PBE+rVV10L run on Sn₄As (I4/mmm), lattice fixed to that of Bi₄As finished: calculated band gap = 0.00 eV
DFT-PBE run on CoCu (I41/amd) finished: density = 8.911 g/cm³, mean distance to the nearest neighbour = 2.514 Å, lattice constant a = 3.615 Å, lattice constant c = 6.988 Å, mean distance from the Co site to its 12 nearest neighbours = 2.528 Å
revPBE run on AlCoO3 (Pm-3m) finished: net moment = 0.13 μB/atom
DFT-r2SCAN run on wolframite-type TaScO₄ (P2/c), +3% [001] uniaxial strain, lateral dimensions fixed finished: hole mass (harmonic mean over directions) = 2.974 m_e, uniaxial stress, positive in tension = 9.359 GPa
PBE+U run on Na4GdSn6 (P63/mmc) finished: net moment = 0.67 μB/atom
DFT-r2SCAN run on Sn₂Si₅C₂Ge₅ (R3m), under uniaxial strain of -1% in the [0001] direction finished: density of states within about 0.4 eV of the Fermi level = 0.091 states/eV per atom
DFT-r2SCAN run on CdH₂O₂, ultrathin sheet finished: mean electron mass = 0.45 m_e
DFT-r2SCAN run on AlB₃P₄ (Imm2) finished: calculated band gap = 0.78 eV
DFT (LDA) run on Al₂YInN₄ (Pmm2) finished: mean electron mass = 0.13 m_e
HSE06@PBE run on MoSSe (P6₃mc), +2.25% biaxial strain in (0001), no Poisson relaxation finished: calculated smallest direct gap = 1.827 eV
DFT-PBE run on YScAl2O6 (P-3m1) finished: volume = 11.3 Å³/atom
PET-OMAD-S (machine-learned potential) run on Pt2GeSi (Pmma), -2% biaxial strain in the (001) plane finished: energy relative to the unstrained cell = 10.32 meV/atom, mean in-plane stress, positive in tension = -5.561 GPa
DFT-PBEsol run on MoAgCsS₄ (F-43m) finished: mean electron mass = 1.35 m_e
PET-OMat-S+D3(BJ) (machine-learned potential) run on ordered Ge₀.₅Sn₀.₅O₂ (Cmmm) finished: volume = 11.0 Å³/atom
PBEsol+D3(BJ) run on wurtzite HgTe finished: volume = 33.8 Å³/atom; vs observed: HgTe (F-43m): volume 33.70 Å³/atom (diffraction)
HSE06@PBE run on rhombohedral BiAgSe₂ (R-3m), (11-20) in-plane biaxial strain of +2.4% finished: calculated band gap = 0.73 eV; vs observed: unstrained BiAgSe2 (P-3m1): band gap 0.6 eV (at an unstated temperature)
DFT-PBEsol run on BiAsPI (P3m1), at a pressure of 1 GPa finished: lattice constant a = 3.811 Å, lattice constant c = 24.42 Å, density = 7.166 g/cm³, mean distance to the nearest neighbour = 2.808 Å, shortest distance from I to its first shell of neighbours = 3.142 Å, longest distance from I to its first shell of neighbours = 3.811 Å
DFT-PBE run on rock-salt PbS, under uniaxial strain of -1.5% in the [001] direction (remark: without LO-TO splitting) finished: top optical phonon = 86 cm-1; vs observed: unstrained PbS (Fm-3m): highest zone-centre phonon 65 cm⁻¹ (at 300 K)
PBE+D3(BJ) run on PtSnS₄ (P-3m1) finished: volume = 20.1 Å³/atom
DFT-PBE run on NbAsI (Cm), -4.5% [100] uniaxial strain, lateral dimensions fixed finished: mean distance to the nearest neighbour = 2.610 Å, shortest distance from Nb to its first shell of neighbours = 2.441 Å, longest distance from Nb to its first shell of neighbours = 3.084 Å
PBE+D4 run on Na₂O (P6₃/mmc) finished: volume = 13.4 Å³/atom; vs observed: Na2O (Fm-3m): volume 14.25 Å³/atom (diffraction)
MACE-MPA-0 (machine-learned potential) run on Mg₄GeSiO₈ (F-43m) finished: bulk modulus = 158 GPa
HSE06@PBE run on α-Ga₂O₃ (R-3c), under uniaxial strain of -0.75% in the [1-100] direction finished: calculated smallest direct gap = 4.616 eV; vs observed: unstrained Ga2O3 (α (corundum), R-3c): smallest direct gap 5.3 eV
rev-vdW-DF2 run on InB₂N₃ (Fmm2) finished: hole mass (harmonic mean over directions) = 1.095 m_e